According to MACE-MPA-0 (machine-learned potential), K6OSe2 [P-3m1] has a heat of formation of -1.07 eV per atom.

At the DFT-r2SCAN level, HfZrAl3 [Cc] (2 + 2 superlattice) shows a Zr–neighbour distance averaged over the 13 closest atoms of 3.082 angstrom and a Hf–neighbour distance averaged over the 13 closest atoms of 3.081 angstrom.

According to v2-sregTM, Zn2SeS [P4/nmm] (2 + 2 superlattice) has a density of states within about 0.4 eV of the Fermi energy of 0.228 states/eV per atom.

According to PBEsol+DMFT, Co2Ni [Pnma] has a largest lasting magnetic moment of any d shell in the paramagnetic regime of 0.905 μ_B, a largest equal-time local magnetic moment of any d shell of 1.643 μ_B and a quasiparticle mass enhancement 1/Z of 2.380.

According to DFT-PBEsol, TiO2 (titania) [I4_1/amd] has a cell volume per atom of 24.2 Å^3/atom. In experiments on TiO2 (P42/mnm), the volume is 10.41 Å³/atom (diffraction).

At the DFT-HSE06 level, Hf2GaC [R-3m] shows a heat of formation of -0.84 eV per atom.

According to OFR2, CrFeCoRu [I-4m2] (1 + 1 superlattice) (remark: doubtful: it includes the strain energy of another functional's geometry) has a heat of formation of 0.11 eV per atom.

At the DD-r2SCANH level, cubic SrTiO3 [Pm-3m] shows a median of the energy distribution of optical transitions of 8.228 eV.

At the PET-OMat-S (machine-learned potential) level, Ba4SeSTe2 [Pmm2] shows a heat of formation of -1.90 eV per atom.

At the r2SCAN+D4 level, a sheet of LuOBr (two layers, parallel, Br over Lu) shows a conduction band minimum below the vacuum level of 3.20 eV.

According to rev-vdW-DF2, CVMo [P-3m1] (4 + 4 superlattice) (remark: doubtful: it includes the strain energy of another functional's geometry) has a heat of formation of -0.32 eV per atom.

According to HSE12s, CsScCdS3 [Cmcm] has a strong-absorption onset (α = 10 μm⁻¹) of 3.824 eV, a R at 589 nm of 15.81 %, a refractive index n (λ = 589 nm) of 2.320, an extinction coefficient k at 589 nm of 0.000, a refractive index n (λ = 193 nm) of 2.289 and an extinction coefficient k at 193 nm of 1.285.

At the DFT-r2SCAN level, Ca2Cu3Ga [R-3m] shows a heat of formation of -0.20 eV per atom.

According to BEEF-vdW, Sc2Os3Co [R-3m] has a density of states within about 0.4 eV of the Fermi energy of 0.910 states/eV per atom, a spin polarization near the Fermi level of -23.01 % and a maximum atom-resolved spin moment of 0.806 μ_B.

According to DFT-r2SCAN, cubic ruthenium ditelluride has a cell volume per atom of 22.3 Å^3/atom. Experiment gives it a volume of 21.75 Å³/atom (diffraction).

At the r2SCAN+SOC level, Y4GePTe2 [Cmmm] (remark: doubtful: it includes the strain energy of another functional's geometry) shows a heat of formation of -1.50 eV per atom.

At the v2-sregTM level, TaAu3Zn2 [P4/mmm] shows a density of states within about 0.4 eV of the Fermi energy of 0.391 states/eV per atom.

At the DFT-r2SCAN level, BaCaCu2AsSb [Pmma] (1 + 1 superlattice) shows a cell volume per atom of 24.8 Å^3/atom.

According to optB88-vdW, Ca2PtRhSi2 [P2_1/m] (2 + 2 superlattice) has a calculated bandgap of 0.00 eV.

At the PET-MAD-S 1.6 (machine-learned potential) level, W4BC [P2/c] (1 + 1 superlattice) shows a heat of formation of -0.08 eV per atom.

At the DFT-r2SCAN level, MgMnSe2 [P4/nmm] (2 + 2 superlattice) (remark: not the ground state) shows a maximum atom-resolved spin moment of 4.611 μ_B.

At the DFT-r2SCAN level, Ga2Al2P3Sb [P3m1] shows a cell volume per atom of 22.4 Å^3/atom.

At the DFT-r2SCAN level, Mg2ZnAs2 [P3m1] shows a calculated bandgap of 0.95 eV.

According to MS0, ordered Y2Al0.5Ga0.5Sn2 [Pmmm] (1 + 1 superlattice) (remark: doubtful: it includes the strain energy of another functional's geometry) has a heat of formation of -0.70 eV per atom.

At the DFT-PBEsol level, Pt2Pd2Fe3Co3 [Pmn21] (2 + 2 superlattice) shows a volumetric mass density of 12.41 g/cm³, a ⟨d_NN⟩ of 2.486 angstrom, an a-axis lattice constant of 3.575 angstrom, a lattice constant b of 5.290 angstrom, a lattice constant c of 13.41 angstrom and a Co–neighbour distance averaged over the 11 closest atoms of 2.548 angstrom.

At the DFT-PBEsol level, VWO4 [P2_1/m] (4 + 4 superlattice) shows a cell volume per atom of 11.0 Å^3/atom.

At the DFT-r2SCAN level, VPdIr2Pt2 [C2/m] (1 + 1 superlattice) shows a Pt–neighbour distance averaged over the 12 closest atoms of 2.733 angstrom and an Ir–neighbour distance averaged over the 12 closest atoms of 2.734 angstrom.

At the SCAN level, CaCo2SiGe [I4mm] (remark: doubtful: it includes the strain energy of another functional's geometry) shows a heat of formation of -0.52 eV per atom.

According to PET-OMat-S (machine-learned potential), Ir3PtCoNi [Pc] (2 + 2 superlattice) has a heat of formation of 0.08 eV per atom.

According to DFT-r2SCAN, ordered TaAs0.5P0.5 [Pmm2] (4 + 4 superlattice) has a cell volume per atom of 16.6 Å^3/atom.

According to HSE06+D3, ordered Ga0.5Al0.25In0.25Se0.5S0.5 [P3m1] (2 + 2 superlattice) has a calculated bandgap of 1.84 eV.

According to DFT-PBEsol, Ag2CuNiIn4 [P-6m2] (1 + 1 superlattice) has a heat of formation of 0.07 eV per atom.